- LuBi(PO4)2 [I-4m2]: HSE06 calculated band gap 6.25 eV
- K1 N2 Ta1 [P4/nmm]: HSE06 calculated band gap 1.04 eV [experimental value: K1 N2 Ta1 (Pbca): band gap = 2.5 eV (powder, diffuse reflectance)]
- NaAlS2 [P63mc]: r2SCAN+rVV10 calculated band gap 1.10 eV
- MAB phase Mo2AlB2: r2SCAN+rVV10 calculated band gap 0.00 eV
- As2 Cd1 F13 H1 [P21/c]: HSE06 calculated band gap 6.99 eV
- Cd3 O5 Si1 [P4/nmm]: HSE06 calculated band gap 2.52 eV
- ScHf2S6 [R-3m]: r²SCAN calculated band gap 0.00 eV
- F5 H4 K1 [I41/a]: HSE06 calculated band gap 10.03 eV
- Zn(OH)2 [P-3m1]: HSE06 calculated band gap 4.56 eV
- O6 Sb2 Ti1 Zn1 [R3]: HSE06 calculated band gap 3.40 eV
- H2 O6 P2 Si1 [P-3]: DD-r2SCANH calculated band gap 10.57 eV
- Ba5 Ca1 O6 [P-3m1]: r²SCAN calculated band gap 2.46 eV
- Br2 Cd1 [I-42d]: HSE06 calculated band gap 3.74 eV [experimental value: Br2 Cd1 (R-3m): band gap = 4.47 eV]
- Mg2Zr5C3N3 [R3m]: r²SCAN calculated band gap 0.00 eV
- double perovskite Ba2ErSbO6: r²SCAN (remark: 4f levels left out) calculated band gap 4.53 eV
- Tl(BF4)F2 [P21]: r2SCAN+rVV10 calculated band gap 2.68 eV
- Nb1 Pb1 Ta2 [P4/nmm]: r2SCAN+rVV10 calculated band gap 0.00 eV
- As1 Ni1 Sc1 [P-62m]: HSE06 calculated band gap 0.00 eV
- Au1 Ba2 I1 O2 [C2/m]: HSE06 calculated band gap 3.30 eV
- InAlSiSe4 [I222]: DD-RSH-CAM with spin-orbit coupling calculated band gap 3.33 eV
- NaLiSe [P63/mmc]: PBE calculated band gap 2.34 eV
- Ba3Cu2H8 [R-3m]: an optimally tuned hybrid with spin-orbit coupling calculated band gap 3.08 eV
- Cs2CaH4 [I4/mmm]: HSE06 calculated band gap 4.05 eV
- K1 O3 Rb1 Sn1 [C2/c]: HSE06 calculated band gap 3.84 eV